Zr6InZn [Pm-3] by rev-vdW-DF2 -> volume 21.2 Å³/atom
monoclinic Ag₅BiF₈ [C2/m] by DFT (PBEsol) -> volume 16.1 Å³/atom
monoclinic Sr₂Cd₄AlInSi₂ [C2], at 0.5 GPa by OFR2 -> density of states within about 0.2 eV of the Fermi level 0.223 states/eV per atom
tetragonal Al₃AsSb₂ [I4̄m2], -3% uniaxial strain along [001] by DFT (r2SCAN) -> mean transverse strain 1.003 %
trigonal Ag₃CuAl₂ [P3m1] by hybrid DFT (HSE06) -> calculated band gap 0.00 eV
triclinic Cd₂Hg₄Se₃S₃ [P1] by hybrid DFT (HSE06) (remark: doubtful: it includes the strain energy of another functional's geometry) -> energy of mixing from CdHg2S3 and CdHg2Se3 in the Cmc21 structure -0.201 meV/atom
orthorhombic Sr₃SSe₂ [Immm] by DFT (PBEsol) (remark: doubtful) -> mean electron mass 0.38 m_e
trigonal TlIrTe₂ [P3̄m1], on the lattice of KIrTe2 by DFT (PBEsol) (remark: without LO-TO splitting) -> top optical phonon 175 cm-1
orthorhombic Zn₂PtO₄ [Cmmm] by DFT (LDA) (remark: doubtful) -> mean electronic relative permittivity 5.454, long-wavelength refractive index (mean over directions) 2.335
monoclinic Mo₃Pt [P2/m] by HSEsol -> volume 15.0 Å³/atom; vs experiment: Mo3Pt (Pm-3n): volume 15.50 Å³/atom (diffraction)
rhombohedral NiCu₂In₄ [R3̄m] by DFT (r2SCAN) -> volume 19.2 Å³/atom
trigonal TiTaGaC [P3̄m1] by DFT (PBEsol) -> energy of formation -0.73 eV/atom
triclinic Be₂AsP₇ [P1] by DFT (PBEsol) -> elastic Debye temperature 468.8 K
tetragonal diplatinum silicide, +2.4% biaxial strain in the (100) plane by hybrid DFT (HSE06) -> volume 15.6 Å³/atom; vs experiment: unstrained Pt2Si (I4/mmm): volume 15.49 Å³/atom (diffraction)
tetragonal Co₂HfSi₂ [I4/mmm], -3% biaxial strain in the (100) plane by DFT (PBEsol) -> density of states within about 0.2 eV of the Fermi level 0.538 states/eV per atom, Drude plasma energy (mean over directions) 4.470 eV, resistivity times mean free path, ρλ (mean over directions) 11.37 10⁻¹⁶ Ω m², energy relative to the unstrained cell 28.73 meV/atom, mean in-plane stress, positive in tension -12.29 GPa
O [P42/mnm], at 1.5 GPa by rVV10 (remark: doubtful: two programs disagree under rVV10) -> lowest optical phonon at the zone centre (negative if imaginary) -30.27 cm⁻¹
tetragonal AlRh [I4₁/amd] by DFT (LDA) -> volume 13.3 Å³/atom
tetragonal Ga₂SiS [I4̄2d], +1% uniaxial strain along [100] by DFT (r2SCAN) -> static permittivity 14.0
tetragonal V₂Ga [I4/mmm], on the lattice of V2Al by DFT (r2SCAN) -> resistivity times mean free path, ρλ (along c) 45.02 10⁻¹⁶ Ω m²
tetragonal CdS (cadmium sulfide) [P4₂/mnm] by DFT (PBEsol) (remark: without LO-TO splitting) -> top optical phonon 312 cm-1; vs experiment: CdS (F-43m): highest zone-centre phonon 246 cm⁻¹ (film, 4.1 nm, 100 K, in situ resonant Raman)
Zn3PCl3 [Pm] by PET-OMat-S (machine-learned potential) -> shear modulus (Hill average) 13.06 GPa, Young's modulus (Hill average) 33.76 GPa, Poisson's ratio (Hill average) 0.292, longitudinal speed of sound in a polycrystal 3.770 km/s, transverse speed of sound in a polycrystal 2.043 km/s, elastic Debye temperature 231.3 K
TlO [I4/mmm], on the lattice of InO by mBJ -> calculated smallest direct gap 0.220 eV
monoclinic Ba₂BiSbO₅ [P2₁] by DFT (PBEsol) -> energy of formation -2.05 eV/atom
Ti2SSe3 [P-1] by DFT (LDA) -> calculated band gap 0.00 eV